In experiments on CrB (Cmcm), the volume is 8.50 Å³/atom (diffraction). When tetragonal CrB in I41/amd is calculated with SevenNet-l3i5 (machine-learned potential), the V/N is 8.4 Å^3/atom.
We ran PET-OMat-S (machine-learned potential) on Cr$_2$ZnN in No. 194 (remark: doubtful: it relaxed to a cell whose proportions differ from the given one's by over 8%) and found that its V/N is 11.2 Å^3/atom.
When Ge$_5$Se$_6$ in No. 166 is calculated with r2SCAN+rVV10, the V/N is 22.3 Å^3/atom.
We ran r2SCAN+D3(BJ)-ATM on Ca$_3$N$_2$ in No. 164 and found that its V/N is 16.9 Å^3/atom.
When RbCaRhF$_6$ in No. 216 is calculated with LDA, the V/N is 12.9 Å^3/atom.
When TiTaO$_4$ in No. 119 (+0.8% (001) biaxial strain) is calculated with PBEsol, the V/N is 12.2 Å^3/atom.
We ran PET-OMAD-S (machine-learned potential) on InAl$_2$N$_3$ in No. 38 and found that its V/N is 11.6 Å^3/atom.
We ran PET-OMat-S (machine-learned potential) on Ru$_2$RhAl in No. 123 and found that its V/N is 14.0 Å^3/atom.
We ran r²SCAN on Ca6Pt2Au in P-31m and found that its V/N is 32.5 Å^3/atom.
When PtZn$_3$ in No. 139 is calculated with vdW-DF-cx, the V/N is 13.9 Å^3/atom.
We ran PBEsol on CoPdSi in No. 129 and found that its V/N is 13.3 Å^3/atom.
When BaPt$_3$Cu$_2$ in No. 191 (-1.2% uniaxial strain parallel to [0001]) is calculated with HSE06, the V/N is 18.1 Å^3/atom.